First-principles data

Sc6Co8Ir8Si7 (Fm-3m)
functional: r2SCAN
remark: the magnetic order is undecided
maximum local magnetic moment: 1.04 μB
magnetization: 0.20 T
modulus of the electron spin polarization P(EF): 14 %
magnetic energy difference ΔE = E_other − EFM (lowest-energy other order): 0.0 meV per magnetic atom

GaRuNbO6 (Pnc2)
functional: r2SCAN
maximum local magnetic moment: 1.06 μB
magnetization: 0.00 T
magnetic energy difference ΔE = E_other − EFM (lowest-energy other order): -2 meV per magnetic atom

Na2Mn2GaTe5 (C2)
functional: r2SCAN
remark: the magnetic order is undecided
maximum local magnetic moment: 4.22 μB
magnetization: 0.33 T
modulus of the electron spin polarization P(EF): 100 %
magnetic energy difference ΔE = E_other − EFM (lowest-energy other order): 1 meV per magnetic atom

ScMnAl2Si2 (P63/mmc)
functional: r2SCAN
maximum local magnetic moment: 1.28 μB
magnetization: 0.01 T
modulus of the electron spin polarization P(EF): 24 %
magnetic energy difference ΔE = E_other − EFM (lowest-energy other order): -16 meV per magnetic atom

Mn2O3 (C2/c)
functional: r2SCAN+U
maximum local magnetic moment: 3.29 μB
magnetization: 0.00 T
magnetic energy difference ΔE = E_other − EFM (lowest-energy other order): -14.7 meV per magnetic atom
lab value: Mn2O3 (Pbca): ordered moment = 3.5 μB (for Mn, 2 K, neutron powder diffraction)

rhombohedral LaFeO3 (R-3c)
functional: r2SCAN+U
maximum local magnetic moment: 3.92 μB
magnetization: 0.00 T
magnetic energy difference ΔE = E_other − EFM (lowest-energy other order): -252.5 meV per magnetic atom
lab value: LaFeO3 (Pnma): ordered moment = 4.6 μB (for Fe); LaFeO3 (orthoferrite (perovskite), Pnma): saturation magnetisation = 0.00829 T (298 K, weak net moment of canted antiferromagnet)

BeMnO2 (P3121)
functional: r2SCAN+U
maximum local magnetic moment: 4.17 μB
magnetization: 0.00 T
magnetic energy difference ΔE = E_other − EFM (lowest-energy other order): -37 meV per magnetic atom

Zr2FeN (P63/mmc)
functional: r2SCAN
maximum local magnetic moment: 2.34 μB
magnetization: 0.23 T
modulus of the electron spin polarization P(EF): 16 %
magnetic energy difference ΔE = E_other − EFM (lowest-energy other order): 21 meV per magnetic atom

Mn4Rh3Pt (P4/mmm)
functional: r2SCAN
remark: the magnetic order is undecided
maximum local magnetic moment: 3.82 μB
magnetization: 1.80 T
modulus of the electron spin polarization P(EF): 69 %
magnetic energy difference ΔE = E_other − EFM (lowest-energy other order): 0.0 meV per magnetic atom

Sr2CoSe4 (P21/c)
functional: r2SCAN
remark: the magnetic order is undecided
maximum local magnetic moment: 0.23 μB
magnetization: 0.01 T
modulus of the electron spin polarization P(EF): 23 %
magnetic energy difference ΔE = E_other − EFM (lowest-energy other order): 0.0 meV per magnetic atom

CuO (I41/acd)
functional: r2SCAN+U
maximum local magnetic moment: 0.64 μB
magnetization: 0.00 T
magnetic energy difference ΔE = E_other − EFM (lowest-energy other order): -72.9 meV per magnetic atom
lab value: CuO (C2/c): ordered moment = 0.65 μB (for Cu)

Nb3V2Mn7 (P4/mmm)
functional: r2SCAN
maximum local magnetic moment: 3.62 μB
magnetization: 0.00 T
modulus of the electron spin polarization P(EF): 0.00 %